Simulation summary

formula  symmetry  functional  bulk modulus [GPa]  experimental value
Li2PdGe  F-43m  DFT-PBEsol  84  -
Th2Cu2Sn  P4/mbm  r2SCAN+rVV10  95  -
Sc3In  Pm-3m  DFT (r2SCAN)  66  -
SrPdTeO6  P312  r2SCAN+rVV10  109  -
Sm3CuSi2  Pnma  DFT (r2SCAN)  75  -
TiCo6Ni  Fm-3m  DFT (r2SCAN)  186  -
Cd5Te4S  Imm2  r2SCAN+rVV10  45  -
Pu2Mo2C3  C2/m  DFT (r2SCAN)  150  -
Hf6N  P-31m  DFT (r2SCAN)  133  -
CaRuGe  P4/nmm  DFT (r2SCAN)  71  -
CaTaO2N  Pmc2_1  DFT (r2SCAN)  170  -
Zr2GaN  P6_3/mmc  DFT (r2SCAN)  156  -
Fe3GeTe2  P6_3/mmc  DFT (r2SCAN)  39  -
Ca3Al2Ge2  Immm  DFT (r2SCAN)  51  -
Heusler ScNi2Sn  Fm-3m  r2SCAN+rVV10  147  -
H-type La2Si2O7  -  DFT (r2SCAN)  89  -
ordered ZrSe1.5S1.5  Pm  r2SCAN+rVV10  40  -
Sc3Te4  R3m  r2SCAN+rVV10  34  -
Mg2HgS3  Fdd2  r2SCAN+rVV10  61  -
K2PtS2  Immm  r2SCAN+rVV10  43  -
β-ZnP2  -  DFT (r2SCAN)  76  bulk modulus 64.5 GPa (single crystal, ultrasonic velocities)
BaGeTeO6  P312  r2SCAN+U  106  -
Ga2TiO5  Cmcm  DFT (r2SCAN)  188  -
Mg2Rh5SiB2  P4/mbm  DFT (r2SCAN)  219  -